Calculations on the tetragonal InTe(1 0 0) surface (12.9 Å film) with HSEsol yield an ionization potential (IP) of 5.35 eV. With DFT (LDA), we obtain for a nanosheet of 3R-MoTe2 (3 layers) (remark: doubtful) an ionization potential (IP) of 4.22 eV. Experimentally, MoTe2 (P63/mmc) has an ionisation energy of 4.9 eV ((0001) face, photoemission). Calculations on the ordered CdS0.8Se0.2(11-20) surface (#160) (6.3 Å film) with HSE06@PBE yield an ionization potential (IP) of 6.48 eV. Calculations on the beta-Y2Si2O7(1 1 0) surface (10.7 Å film) with r2SCAN+rVV10 yield an ionization potential (IP) of 6.51 eV. Calculations on the 4H-ZnS(10-10) surface (#186) (10.0 Å film) with HSE06@PBE yield an ionization potential (IP) of 6.68 eV. In experiments on ZnS (phase not stated), the ionisation energy is 7.5 eV (photothreshold). With PBE+D3(BJ), we obtain for the wurtzite CdS(10-10) surface (3.6 Å film) an ionization potential (IP) of 5.78 eV. In the lab, CdS (P63mc) shows an ionisation energy of 7.26 eV (photoemission). With DFT-PBE, we obtain for the Ge2N2O(0 1 0) surface (#36) (8.8 Å film) an ionization potential (IP) of 6.58 eV. With vdW-DF-cx, we obtain for a nanosheet of In3Se2S (#8) (2 layers) (remark: doubtful) an ionization potential (IP) of 5.77 eV. With RPBE, we obtain for the Al2GaAs3(0 1 0) surface (#44) (18.3 Å film) an ionization potential (IP) of 4.95 eV. Calculations on the (11-20) surface of HgZnSeTe (P3m1) (6.5 Å film) with LAK yield an ionization potential (IP) of 5.70 eV. Calculations on the InGaAlSb3(0 1 0) surface (#8) (13.3 Å film) with PBE+D3 yield an ionization potential (IP) of 4.44 eV. Calculations on the In2GaAs3(11-20) surface (#156) (6.4 Å film) with DFT-HSE06 yield an ionization potential (IP) of 5.36 eV. With HSE06@PBE, we obtain for the ferroelectric LiNbO3(11-20) surface (5.2 Å film) an ionization potential (IP) of 7.95 eV. With DFT-PBEsol, we obtain for the Ta2O5(0 1 0) surface (#59) (19.7 Å film) an ionization potential (IP) of 5.67 eV. With DFT (LDA), we obtain for the ordered Zr0.5Ti0.5O2(1 0 0) surface (#12) (6.1 Å film) an ionization potential (IP) of 7.94 eV. With HSE06@PBE, we obtain for the (11-20) surface of Li2TaNbO6 (R-3) (5.2 Å film) (remark: doubtful: the cells may differ in a second way, such as a distortion that only some of them made, so their differences needn't come from the stated change) an ionization potential (IP) of 7.85 eV.